With vdW-DF2, we obtain for trigonal S6 Sn2 Ti1 (P-31m) a formation energy of -0.7 eV/atom.
Calculations on trigonal Ba1 Ge2 (P-3m1) with PBEsol+D3(BJ) yield a formation energy of -0.6 eV/atom.
Calculations on tetragonal Au3 Cr1 Pd4 (I4/mmm) (ferromagnetic) with DFT-LDA (remark: doubtful: it includes the strain energy of another functional's geometry) yield a formation energy of 0.0 eV/atom.
With HSE06 hybrid DFT, we obtain for monoclinic ordered AlP<sub>0.6</sub>As<sub>0.4</sub> (C2) a formation energy of -0.7 eV/atom.
With r2SCAN+D3(BJ), we obtain for rhombohedral Ge3 S5 Se1 (R3) a formation energy of -0.3 eV/atom.
With BEEF-vdW, we obtain for monoclinic Mo1 Nb1 S8 Sn2 (C2/m) (remark: doubtful: it includes the strain energy of another functional's geometry) a formation energy of -0.6 eV/atom.
With RPA@r2SCAN, we obtain for triclinic As1 P1 S4 Te2 (P1) (remark: doubtful: it includes the strain energy of another functional's geometry) a formation energy of -0.1 eV/atom.
With r2SCAN meta-GGA, we obtain for trigonal Ca1 Sn2 Te3 (P-3m1) a formation energy of -0.8 eV/atom.
With r2SCAN+SOC, we obtain for monoclinic Pb3 Si5 Y4 (C2) (remark: doubtful: it includes the strain energy of another functional's geometry) a formation energy of -0.3 eV/atom.
Calculations on monoclinic Al8 Ir1 Pt4 Rh1 (P2/m) with HSE06 hybrid DFT yield a formation energy of -1.2 eV/atom.
Calculations on SrCoCuZn (R3m) with DFT-LDA (remark: doubtful: it includes the strain energy of another functional's geometry) yield a formation energy of 0.1 eV/atom.
Calculations on Rh4Zn3P (I4/mmm) with HSE06 hybrid DFT (remark: doubtful: it includes the strain energy of another functional's geometry) yield a formation energy of -0.7 eV/atom.
Calculations on rhombohedral Mo6 Pt7 (R-3m) with HSE06 hybrid DFT yield a formation energy of 0.0 eV/atom.
With r2SCAN+SOC, we obtain for rhombohedral Ag1 Au2 Sn4 (R-3m) a formation energy of 0.0 eV/atom.
Calculations on cubic Lu1 Ni7 O12 (Im-3) with N12 (remark: doubtful) yield a formation energy of -1.0 eV/atom.
With r2SCAN meta-GGA, we obtain for tetragonal O6 Sc1 Ta1 Zr1 (P4<sub>2</sub>nm) a formation energy of -3.6 eV/atom.
With HSE06 hybrid DFT, we obtain for InGa3Al4P8 (R3m) a formation energy of -0.6 eV/atom.
With DFT (PBEsol), we obtain for cubic Ag7 Cd1 (Fm-3m) a formation energy of 0.0 eV/atom.
With vdW-DF2, we obtain for tetragonal Co1 O10 Si4 (P4/ncc) a formation energy of -2.3 eV/atom.
With MS0, we obtain for Ba2CaAs2 (Ibam) (remark: doubtful: it includes the strain energy of another functional's geometry) a formation energy of -1.2 eV/atom.
With r2SCAN meta-GGA, we obtain for rhombohedral Au2 Ga2 Mg2 Ti1 (R-3m) a formation energy of -0.4 eV/atom.
With rev-vdW-DF2, we obtain for hexagonal At2 Cd1 (P6<sub>3</sub>mc) a formation energy of -0.6 eV/atom.
Calculations on tetragonal Nb1 Pt6 Sn1 (P4/mmm) with r2SCAN meta-GGA yield a formation energy of -0.5 eV/atom.
Calculations on Ni3B2 (Immm) with PET-OMat-S (machine-learned potential) yield a formation energy of -0.2 eV/atom.
With PET-OMAD-S (machine-learned potential), we obtain for monoclinic ordered PbS<sub>0.4</sub>Se<sub>0.4</sub>Te<sub>0.2</sub> (C2/m) a formation energy of -0.5 eV/atom.
Calculations on B2 TiRu (Pm-3m) with AM05 yield a formation energy of -0.7 eV/atom. Measurements on TiRu (Pm-3m) find a formation enthalpy of -154 kJ/mol (by calorimetry).
With HSE06 hybrid DFT, we obtain for Al3P2As (C2/c) (remark: doubtful: it includes the strain energy of another functional's geometry) a formation energy of -0.3 eV/atom.
Calculations on tetragonal Ge1 Ti1 V1 (I4/mmm) with SCAN (remark: doubtful: it includes the strain energy of another functional's geometry) yield a formation energy of -0.7 eV/atom.
Calculations on Sr2PdAl (R3m) with DFT (PBEsol) yield a formation energy of -0.5 eV/atom.
Calculations on hexagonal Ni3 Ti1 (P6<sub>3</sub>/mmc) with RPA@r2SCAN yield a formation energy of -0.4 eV/atom. As measured, Ni3 Ti1 (D024, P63/mmc) has a formation enthalpy of -140 kJ/mol.
Calculations on TaWTiS6 (Cm) with rev-vdW-DF2 yield a formation energy of -1.1 eV/atom.
Calculations on trigonal Al2 Mg1 O6 Pb1 (P-3m1) with r2SCAN+D3(BJ) yield a formation energy of -2.4 eV/atom.